NaCl-type SnTe
functional: PBE
remark: doubtful: the gap is so narrow that the bands may be crossed or inverted
calculated E<sub>g</sub>^dir: 0.055 eV
measured: band gap 0.18 eV (NaCl type, at L)

W<sub>2</sub>MoS<sub>3</sub>Se<sub>3</sub> (Cm), nanosheet, 2-layer
functional: HSE06
calculated E<sub>g</sub>^dir: 2.165 eV

Hf<sub>3</sub>SSe<sub>5</sub> (Cm)
functional: r2SCAN+D3(BJ)
calculated E<sub>g</sub>^dir: 1.088 eV

(001) B1 ScN surface, thickness t = 6.7 Å
functional: PBEsol
remark: doubtful: the gap is so narrow that the bands may be crossed or inverted
calculated E<sub>g</sub>^dir: 0.049 eV
measured: bulk ScN (rock-salt, Fm-3m): smallest direct gap 2.1 eV

(110) Sc<sub>4</sub>InN<sub>5</sub> surface (I4/mmm), thickness t = 9.0 Å
functional: WC
calculated E<sub>g</sub>^dir: 0.820 eV

(0001) GaAlO<sub>3</sub> surface (R-3), thickness t = 17.7 Å
functional: PBE
calculated E<sub>g</sub>^dir: 3.840 eV
measured: GaAlO3 (alloy, R-3c): band gap 6.45 eV (film, XPS energy-loss onset)

(110) zinc-blende HgSe surface (F-43m), thickness t = 10.9 Å
functional: HSE06
calculated E<sub>g</sub>^dir: 0.990 eV
measured: bulk HgSe (F-43m): band gap 0.0 eV (zero-gap material)

(010) cotunnite-type CaH<sub>2</sub> surface, thickness t = 3.6 Å
functional: PBE
calculated E<sub>g</sub>^dir: 3.678 eV

(11-20) CdZnSSe surface (R3m), thickness t = 6.1 Å
functional: HSE06@PBE
calculated E<sub>g</sub>^dir: 2.653 eV
measured: Cd0.5Zn0.5S0.5Se0.5 (wurtzite, P63mc): band gap 2.45 eV (film, 300 K, optical transmission)

β-Li<sub>2</sub>SO<sub>4</sub>
functional: PBE+D3(BJ)
calculated E<sub>g</sub>^dir: 6.037 eV

Ga4P2AsSb (Cm)
functional: HSE06@PBE
calculated E<sub>g</sub>^dir: 0.971 eV

BiSbSeTe<sub>2</sub> (C2/m), nanosheet, 1-layer
functional: LDA
calculated E<sub>g</sub>^dir: 1.020 eV

2H-WTe<sub>2</sub>, nanosheet, 4-layer
functional: LDA
calculated E<sub>g</sub>^dir: 1.018 eV

Ge<sub>2</sub>SSe (Pmc2<sub>1</sub>), nanosheet, 3-layer
functional: rVV10
calculated E<sub>g</sub>^dir: 1.130 eV
measured: bulk Ge2SSe (alloy, Pnma): smallest direct gap 1.38 eV (polarised absorption and photoreflectance)

MgSe, (11-20) film, about 8 Å thick, with Te for the outermost Se
functional: PBEsol
calculated E<sub>g</sub>^dir: 2.664 eV

(110) ZnO surface (F-43m), thickness t = 9.8 Å
functional: PBE
calculated E<sub>g</sub>^dir: 1.160 eV
measured: bulk ZnO (zinc blende, F-43m): band gap 3.27 eV

(11-20) RbLiO surface (P6<sub>3</sub>/mmc), thickness t = 5.1 Å
functional: HSE06@PBE
calculated E<sub>g</sub>^dir: 2.666 eV

MgZn3O4 (P3m1), (11-20) surface, 4.9 Å film
functional: PBEsol+D3(BJ)
calculated E<sub>g</sub>^dir: 1.896 eV
measured: MgZn3O4 (alloy, P63mc): band gap 3.83 eV (film, optical absorption)

α-GeS, nanosheet, 3-layer
functional: HSE06@PBE
calculated E<sub>g</sub>^dir: 2.002 eV
measured: bulk GeS (Pnma): smallest direct gap 1.7 eV (single crystal, 20 K, photoreflectance)

(110) zinc-blende AlAs surface (F-43m), thickness t = 10.1 Å
functional: PBE0@PBE
calculated E<sub>g</sub>^dir: 2.615 eV
measured: bulk AlAs (zincblende, F-43m): smallest direct gap 3.02 eV (300 K, earlier measurement quoted from literature)

zinc-blende SnC (F-43m), (110) surface, 9.0 Å film, hydrogen-capped
functional: LDA
calculated E<sub>g</sub>^dir: 1.794 eV

Ca2PI (R-3m)
functional: PBE0@PBE
calculated E<sub>g</sub>^dir: 3.567 eV

θ-Al2O3 (C2/m), (100) surface, 17.4 Å film
functional: revPBE
calculated E<sub>g</sub>^dir: 4.532 eV
measured: bulk Al2O3 (R-3c): band gap 8.8 eV

(11-20) NaTaN<sub>2</sub> surface (R-3m), thickness t = 7.8 Å
functional: HSE06@PBE
calculated E<sub>g</sub>^dir: 2.091 eV